DFT results

Cu2CdSiTe2S2 (C2) | r2SCAN | c-axis κ_lat at room temperature from first-principles Boltzmann transport (r²SCAN): 3.87 W/mK
pyrochlore La2Hf2O7, temperature: 300 | r2SCAN | c-axis κ_lat at room temperature from first-principles Boltzmann transport (r²SCAN): 2.83 W/mK
GaAlSb2 (P-4m2), temperature: 300 | r2SCAN | c-axis κ_lat at room temperature from first-principles Boltzmann transport (r²SCAN): 40.61 W/mK | r2SCAN isotope effect P = (κ_pure − κ_nat)/κ_nat on the lattice thermal conductivity at room temperature: 2.1 %
PbGe2O6 (P4_2/mnm), temperature: 300 | r2SCAN | c-axis κ_lat at room temperature from first-principles Boltzmann transport (r²SCAN): 11.86 W/mK
Sr3(BO3)2 (Pnnm), temperature: 300 | r2SCAN | c-axis κ_lat at room temperature from first-principles Boltzmann transport (r²SCAN): 3.15 W/mK
chalcopyrite AgGaTe2, temperature: 300 | r²SCAN+rVV10 | c-axis κ_lat at room temperature from first-principles Boltzmann transport (r²SCAN): 1.52 W/mK; vs observed: thermal conductivity 1.7 W/(m K) (polycrystal, 300 K)
Ga2Te3 (Cc), temperature: 300, grain: 1 | r2SCAN | c-axis κ_lat at room temperature from first-principles Boltzmann transport (r²SCAN): 3.76 W/mK; vs observed: Ga2Te3 (F-43m): thermal conductivity 0.5 W/(m K) (lowest value, nearly temperature independent)
Cd2Ge2AsP3 (C2), temperature: 300 | r²SCAN+rVV10 | c-axis κ_lat at room temperature from first-principles Boltzmann transport (r²SCAN): 10.83 W/mK
Al4SiC4 (Pnma), temperature: 300 | r2SCAN | c-axis κ_lat at room temperature from first-principles Boltzmann transport (r²SCAN): 16.55 W/mK
Mg3ZnS4 (Pmn2_1), temperature: 300 | r²SCAN+rVV10 | c-axis κ_lat at room temperature from first-principles Boltzmann transport (r²SCAN): 14.44 W/mK
chalcopyrite CuAlTe2, temperature: 300 | r2SCAN | c-axis κ_lat at room temperature from first-principles Boltzmann transport (r²SCAN): 9.75 W/mK; vs observed: thermal conductivity 0.032 W/(cm K) (chalcopyrite)
MgCdTe2 (I-42d), temperature: 300 | r2SCAN | c-axis κ_lat at room temperature from first-principles Boltzmann transport (r²SCAN): 5.09 W/mK
SrMgCl4 (P2/c), temperature: 300 | r2SCAN | c-axis κ_lat at room temperature from first-principles Boltzmann transport (r²SCAN): 1.06 W/mK | r2SCAN isotope effect P = (κ_pure − κ_nat)/κ_nat on the lattice thermal conductivity at room temperature: 0.43 %
CuBe2GaSe4 (I-4), temperature: 300 | r2SCAN | c-axis κ_lat at room temperature from first-principles Boltzmann transport (r²SCAN): 14.36 W/mK
chalcopyrite CdGeAs2 (I-42d), temperature: 300 | r²SCAN+rVV10 | c-axis κ_lat at room temperature from first-principles Boltzmann transport (r²SCAN): 7.03 W/mK; vs observed: thermal conductivity 4.8 W/(m K) (chalcopyrite, 300 K)
Li2ZnSnSe4 (I-4), temperature: 300 | r²SCAN+rVV10 | c-axis κ_lat at room temperature from first-principles Boltzmann transport (r²SCAN): 8.06 W/mK
In4AsP3 (I-42m), temperature: 300 | r²SCAN+rVV10 | c-axis κ_lat at room temperature from first-principles Boltzmann transport (r²SCAN): 39.28 W/mK | ΔκL/κL from natural to isotopically pure composition (r2SCAN+vdW, 300 K): 0.41 %
Al2SeO6 (P4_2/mnm), temperature: 300 | r2SCAN | c-axis κ_lat at room temperature from first-principles Boltzmann transport (r²SCAN): 42.42 W/mK
CdZn4S5 (I-4), temperature: 300 | r2SCAN | c-axis κ_lat at room temperature from first-principles Boltzmann transport (r²SCAN): 13.41 W/mK
moissanite-6H (SiC), temperature: 300, grain: 1 | r2SCAN | c-axis κ_lat at room temperature from first-principles Boltzmann transport (r²SCAN): 267.32 W/mK; vs observed: thermal conductivity 273 W/(m K) (6H, single crystal, along c, 300 K, semi-insulating)
Zn4Se3S (P-43m), temperature: 300 | r²SCAN+rVV10 | c-axis κ_lat at room temperature from first-principles Boltzmann transport (r²SCAN): 17.80 W/mK
SrWN3 (P2_1/c), temperature: 300, grain: 20 | r²SCAN+rVV10 | c-axis κ_lat at room temperature from first-principles Boltzmann transport (r²SCAN): 2.85 W/mK
Sc2TeO6 (P42/mnm), temperature: 300 | r2SCAN | c-axis κ_lat at room temperature from first-principles Boltzmann transport (r²SCAN): 18.71 W/mK
La2TiO5 (Pnma), temperature: 300 | r2SCAN | c-axis κ_lat at room temperature from first-principles Boltzmann transport (r²SCAN): 2.00 W/mK